Calculated properties

| Formula | Symmetry | System | Method | Remark | Result | experimental value |
|---|---|---|---|---|---|---|
| tetragonal Ga$_{2}$Te$_{5}$ | I4/m, #87 | - | r2SCAN+rVV10 | - | formation energy from the elements -0.29 eV atom⁻¹ | - |
| chalcopyrite BeSnP$_{2}$ | - | - | hybrid DFT (HSE06) | - | calculated minimum direct energy gap 1.74 eV; calculated E$_{gap}$ with SO coupling 1.60 eV; theoretical density 4.00 g/cc; formation energy with respect to competing phases 14 meV/atom | - |
| (001) orthorhombic CsInBiSb$_{3}$ surface | Pnma, #62 | - | r2SCAN+rVV10 | may be polar | surface energy per unit area 0.48 J m-2 | - |
| MgAl2SiP4 | I-4 | (102) surface | r2SCAN+rVV10 | - | surface energy per unit area 1.06 J m-2 | - |
| monoclinic BiMgSbTeO$_{8}$ | C2, #5 | - | DFT (r2SCAN) | - | total magnetic moment per atom 0.00 Bohr magnetons per atom | - |
| hexagonal Ag$_{2}$TiO$_{3}$ | P6$_{3}$cm, #185 | temperature: 300 | hybrid DFT (HSE06) | - | κ$_{L}$ along the highest-κ$_{L}$ direction (BTE, HSE06, 300 K) 2.24 W/(m K); average isotopically pure lattice thermal conductivity at 300 K (BTE, HSE06) 2.06 W/(m K); four-phonon scattering fraction for heat-carrying phonons at 300 K (BTE, HSE06) 14.4 %; κ-weighted median phonon MFP (HSE06, BTE, 300 K) 3.5 nm; HSE06 lattice thermal conductivity in the a direction at 300 K from the phonon BTE 1.95 W/(m K); lattice thermal conductivity κ$_{b}$ at 300 K from HSE06 BTE calculations 1.95 W/(m K) | - |
| cubic Rh$_{4}$ZnAl$_{3}$ | Im-3m, #229 | - | DFT (r2SCAN) | - | theoretical density 8.78 g/cc; formation energy with respect to competing phases 8 meV/atom; atomisation energy per atom 5.28 eV atom⁻¹; density of states at the Fermi energy 0.18 per eV per atom | - |
| tetragonal SrCuF$_{4}$ | I4/mcm, #140 | - | r2SCAN+U | - | shear modulus G 27 GPa; elastic modulus 73 GPa | - |
| D019 Ni$_{3}$Sn | - | - | DFT (r2SCAN) | - | bulk modulus B$_{0}$ 187 GPa | - |
| trigonal Ti$_{2}$TaS$_{6}$ | P-31m, #162 | - | DFT (r2SCAN) | - | calculated band gap 0.00 eV | - |
| (101) tetragonal ErPtGa$_{5}$ surface | P4/mmm, #123 | - | DFT (r2SCAN) | - | surface energy per unit area 1.03 J m-2 | - |
| rhombohedral Pb$_{3}$LaP$_{3}$Se$_{3}$S$_{9}$ | R3c, #161 | temperature: 300 | Boltzmann equation in PET-MAD, on a structure that the potential relaxed and DFT didn't | - | mean phonon thermal conductivity κ$_{ph}$ at 300 K from the Peierls-Boltzmann equation with a learned interatomic potential 0.45 W/(m K); lattice thermal conductivity along the most conductive direction at 300 K from the Boltzmann transport equation with a machine-learned potential 0.49 W/(m K); lattice contribution to the thermal conductivity at 300 K, minimized over direction (Boltzmann equation, ML interatomic potential) 0.43 W/(m K); κ$_{L}$ anisotropy (max/min) at 300 K from the phonon BTE with an ML potential 1.15; average lattice thermal conductivity without isotope scattering at 300 K from the Boltzmann transport equation with a machine-learned interatomic potential 0.45 W/(m K); mode-averaged relative phonon linewidth ⟨Γ/ω⟩ (MLFF + BTE, 300 K) 4.20 % | - |
| monoclinic CaGe$_{3}$Se$_{4}$ | Cc, #9 | - | B3LYP | - | calculated band gap 2.26 eV | - |
| orthorhombic CaMnO$_{3}$ | Pnma, #62 | start: r²SCAN | spin-polarised G0W0@r2SCAN (with PBEsol+U's spin-orbit coupling added) | - | spin–orbit-corrected G₀W₀(r²SCAN) bandgap 2.27 eV; energy separation between spin-up and spin-down conduction band minima from single-shot GW on r2SCAN with SOC 0.00 eV; onset of unoccupied d states measured from the conduction band bottom (G0W0+SOC, r2SCAN starting point) 0.00 eV | - |
| TaMo2 | P4/mmm | - | DFT (r2SCAN) | - | calculated band gap 0.00 eV | - |
| YTc2 | Fd-3m | - | DFT (r2SCAN) | - | V/N 18.4 Å^3/atom | YTc2 (P63/mmc): volume = 18.43 Å³/atom (diffraction) |
| monoclinic SrPbCu$_{4}$O$_{4}$ | P2$_{1}$/c, #14 | temperature: 300 | r2SCAN+U | - | largest eigenvalue of κ$_{lat}$ (r2SCAN+U, phonon BTE, T = 300 K) 1.38 W/(m K); average lattice thermal conductivity of the isotopically pure crystal at 300 K (BTE, r2SCAN+U) 1.16 W/(m K); 4-phonon to total scattering rate ratio τ$_{4ph}$⁻¹/τ$_{tot}$⁻¹ for heat-carrying modes (phonon BTE, r2SCAN+U, 300 K) 14.0 %; r2SCAN+U BTE phonon MFP at 50% thermal conductivity accumulation at 300 K 15.3 nm; lattice thermal conductivity along the a axis at 300 K from the Boltzmann transport equation with r2SCAN+U 1.13 W/(m K); lattice contribution to the thermal conductivity along b at 300 K (Peierls–Boltzmann equation, r2SCAN with a Hubbard U correction) 0.96 W/(m K) | - |
| Hf6MoZn5 | Cmmm | - | DFT (r2SCAN) | - | formation energy from the elements -0.25 eV atom⁻¹ | - |
| rhombohedral RbPrS$_{2}$ | R-3m, #166 | - | r2SCAN+rVV10 | 4f levels left out | calculated band gap 2.53 eV | - |
| (10-2) monoclinic BeCo$_{2}$N$_{2}$ surface | Pm, #6 | - | DFT (r2SCAN) | may be polar | surface energy per unit area 1.19 J m-2 | - |
| cubic LiAl$_{7}$ | Fm-3m, #225 | - | DFT (PBEsol) | - | Allen–Dynes logarithmic average frequency 25.6 meV; λ$_{L}$ (clean limit) 26 nm; clean-limit coherence length 1890 nm; λ$_{ep}$⟨(ħω)²⟩ 346 meV² | - |
| monoclinic Pb$_{4}$Hf$_{3}$TiO$_{12}$ | Pc, #7 | - | DFT (r2SCAN) | - | ion-clamped dielectric constant (r²SCAN) 5.59 | - |
| monoclinic Y$_{5}$Ge$_{2}$O$_{12}$ | C2/m, #12 | - | DFT (r2SCAN) | - | formation energy from the elements -3.15 eV atom⁻¹ | - |
| monoclinic CsAlSe$_{2}$ | C2/c, #15 | - | DFT (r2SCAN) | - | ion-clamped dielectric constant (r²SCAN) 3.63 | - |